Calculated properties

1. PrOs2Si2 [I4/mmm]: PBEsol, fully quasi-harmonic direction-averaged CLTE (PBEsol, full QHA, T = 300 K) 6.8 ×10⁻⁶ K⁻¹
2. CsBrF4 [Immm]: DD-r2SCANH with spin-orbit coupling theoretical energy band gap 7.55 eV
3. LiSbS2 [C2/c]: r2SCAN+rVV10 lowest zone-center optical phonon frequency 61 1/cm, max. Gamma-point phonon frequency (incl. LO/TO splitting) 335 1/cm
4. LiScS2 [R-3m]: r2SCAN (remark: without LO-TO splitting) highest-frequency Γ mode without LO–TO splitting 371 1/cm
5. Zn3(BO3)2 [P-1]: r2SCAN net magnetic moment μ 0.00 μB per atom
6. BaMgGa [P4/nmm]: PBEsol formation enthalpy -0.33 eV per atom
7. Cs3LaI4Br2 [P-4]: r2SCAN electronic dielectric constant 3.26
8. LaRhSi [P213]: isotropic Eliashberg theory in PBEsol superconducting transition temperature from isotropic Eliashberg theory 0.0 K [expt.: superconducting temperature = 4.35 K (cubic)]
9. LuBi2O4Cl [P4/mmm]: r2SCAN average volume per atom 16.5 Å3/atom [expt.: volume = 16.18 Å³/atom (diffraction)]
10. Ca4CdO5 [I4/m]: r2SCAN average volume per atom 13.6 Å3/atom
11. ZrNiSi3 [Cmmm]: r2SCAN formation enthalpy -0.63 eV per atom
12. α-quartz-type GaAsO4 [P3121]: r2SCAN+rVV10 formation enthalpy -1.69 eV per atom [expt.: formation enthalpy = -240.6 kcal/mol (298 K)]
13. YSiB [Pmmm]: r2SCAN calculated density 4.64 g/cm³, cohesive energy 5.66 eV per atom, total density of states (TDOS) at E_F 0.204 per eV per atom
14. Li2(BH4)Cl [I41/a]: rev-vdW-DF2 net magnetic moment μ 0.00 μB per atom
15. ZnAl2S4 [Fd-3m]: HSE06 theoretical energy band gap 3.43 eV [expt.: band gap = 3.42 eV (spinel)]
16. Ag3BrCl2 [P-3m1]: r2SCAN net magnetic moment μ 0.00 μB per atom
17. 3R-Lu2CCl2: r2SCAN+D4 (remark: or more) largest principal effective mass of holes 50 m₀
18. NaAcO2 [R-3m]: r2SCAN calculated density 6.67 g/cm³, E_compound − E_competing phases 73 meV atom⁻¹, cohesive energy 5.30 eV per atom
19. Ag3TaTe4 [P-43m]: HSE06 net magnetic moment μ 0.00 μB per atom
20. CaSb2Br2 [R-3m]: r2SCAN with independent particles and rev-vdW-DF2's gap, where absorption reaches 1 per μm E(α = 1 μm⁻¹) 1.50 eV
21. SnO [Pca21]: r2SCAN electronic dielectric constant 6.18
22. NaCuH3 [I4/mmm]: r2SCAN average volume per atom 8.3 Å3/atom
23. K2C2O4·H2O [C2/c]: r2SCAN+rVV10 average volume per atom 12.2 Å3/atom
24. BaPd2Al2 [I4/mmm]: r2SCAN, from the optical spectrum ω_p,intra 5.34 eV
25. SrAgP [P63/mmc]: r2SCAN+rVV10 largest principal effective mass of holes 0.908 m₀, VB1–VB2 splitting at the VBM 0.00 eV, limited electron density-of-states effective mass 2.14 m₀
26. Li2AgAs [Cmcm]: r2SCAN+rVV10 lowest zone-center optical phonon frequency 33 1/cm, max. Gamma-point phonon frequency (incl. LO/TO splitting) 392 1/cm
27. KTeF5 [Cm]: r2SCAN+rVV10 net magnetic moment μ 0.00 μB per atom
28. K2CuTaSe4 [Fddd]: the Bethe-Salpeter equation (on r2SCAN's bands) BSE binding energy of the lowest singlet exciton 0.728 eV, energy offset ΔE of the lowest optically bright exciton from the lowest singlet state 348 meV, total oscillator strength of the first bright excitonic transition 0.85 per nm³, first bright exciton's oscillator strength in its most strongly absorbed polarisation 2.6 per nm³, exciton singlet–triplet splitting 192.7 meV
29. PbO [Ibam]: HSE06 theoretical energy band gap 2.88 eV [expt.: PbO (tetragonal alpha-PbO, P4/nmm): band gap = 1.9 eV (optical measurement)]
30. Li2PdAg2 [I4/mmm]: r2SCAN formation enthalpy -0.23 eV per atom
31. HfCoGe [Pnma]: r2SCAN average volume per atom 15.1 Å3/atom
32. Li2CoIn [I-4m2]: r2SCAN max. atomic moment 1.88 Bohr magnetons, magnetisation μ_0M 0.00 T, spin polarization ratio at the Fermi energy (absolute value) 0.0 %, energy change from FM to the most stable non-FM ordering -40 meV per magnetic atom